monoclinic C₉H₁₆O₄ [C2/c] by r²SCAN+rVV10 → volume 8 Å³/atom
rhombohedral Au₃Sr₂ [R3̄m] by r2SCAN → volume 28 Å³/atom
monoclinic O₁₄P₅Sm [P2₁/c] by r2SCAN → volume 13 Å³/atom; vs experimental value: volume = 12.71 Å³/atom (diffraction)
monoclinic Cl₆MgU [C2/m] by r²SCAN+rVV10 → volume 27 Å³/atom